{"formula": "cubic zinc sulfide", "xc": "PBEsol+D3(BJ)", "V/N [Å³ per atom]": 18.7, "measured": "volume 20.51 Å³/atom (diffraction)"}